Task: estimate the r2SCAN result for rhombohedral N2 Na1 Ta1 (R-3m).
Answer: computed band gap 1.63 eV

Q: What does r²SCAN+rVV10 give for K2HgBr4 (Pbam)?
A: The computed band gap is 2.23 eV.

Task: estimate the PBE result for Li2ZrTeO6 (R3).
Answer: computed band gap 2.84 eV
In experiments on Li2ZrTeO6 (R3), the band gap is 4.06 eV.

Task: estimate the HSE06 result for Cs3Y2Sb3 (Pmmn).
Answer: computed band gap 1.20 eV

Task: estimate the HSE06 result for trigonal Li2 Mn1 O2 (P-3m1).
Answer: computed band gap 4.35 eV

Task: estimate the r²SCAN+rVV10 result for MgPt(CN)6 (Fm-3m).
Answer: computed band gap 5.99 eV

Q: What does HSE06 give for rhombohedral Ga4 Se4 Sn1 Te1 (R3m)?
A: The computed band gap is 0.81 eV.

Task: estimate the r²SCANh result for orthorhombic B1 Li1 O2 (Cmc21).
Answer: computed band gap 6.74 eV
In experiments on B1 Li1 O2 (P21/c), the optical gap is 7.56 eV (vacuum-UV transmission cutoff).

Q: What does HSEsol give for orthorhombic Au1 Rb2 Sb1 (Cmcm)?
A: The computed band gap is 1.57 eV.

Q: What does HSEsol give for monoclinic Cl4 Cs1 Hg1 Li1 (P2)?
A: The computed band gap is 4.41 eV.

Q: What does DD-r²SCANH with spin-orbit coupling give for rhombohedral F3 Li1 Sn1 (R3m)?
A: The computed band gap is 6.47 eV.

Task: estimate the HSE06 result for orthorhombic Nb4 Si1 Te4 (Pbam).
Answer: computed band gap 0.00 eV

Task: estimate the HSE06 result for orthorhombic Ca1 H5 Mg1 Rh1 (Imm2).
Answer: computed band gap 1.35 eV

Task: estimate the r²SCANh result for tetragonal Li2 S4 Si1 Zn1 (I-4).
Answer: computed band gap 4.42 eV
Experiment gives Li2 S4 Si1 Zn1 (orthorhombic) a band gap of 3.9 eV.

Q: What does HSE06 with spin-orbit coupling give for CuSi2P3 (P31)?
A: The computed band gap is 0.78 eV.

Task: estimate the evGW0 result for rhombohedral CsGeCl3 (R3m).
Answer: computed band gap 3.55 eV

Q: What does HSE06 give for tetragonal Be1 F4 Li1 Rb1 (I-4)?
A: The computed band gap is 9.48 eV.

Q: What does HSE06 give for SnP2S6 (R3)?
A: The computed band gap is 2.16 eV.
Experiment gives it a band gap of 2.3 eV (layered rhombohedral R3, single crystal, UV-Vis-NIR transmission).

Task: estimate the HSE06 result for tetragonal K3 O4 Re1 (I-42m).
Answer: computed band gap 3.48 eV

Task: estimate the HSE06 result for cubic Ag1 Cl6 Rb2 Rh1 (Fm-3m).
Answer: computed band gap 2.28 eV

Task: estimate the r²SCAN+D3 result for BiTeI (P63mc).
Answer: computed band gap 1.51 eV
In the lab, BiTeI (trigonal layered ambient-pressure phase, P3m1) shows a band gap of 0.38 eV.

Task: estimate the r²SCAN+rVV10 result for orthorhombic Cl1 F1 Mn1 (Pmmn).
Answer: computed band gap 3.46 eV

Q: What does r2SCAN give for LiAu3As2 (Cm) (no spin)?
A: The computed band gap is 0.56 eV.

Task: estimate the HSE06 result for trigonal F6 Pb1 Sr2 (P-3m1).
Answer: computed band gap 6.11 eV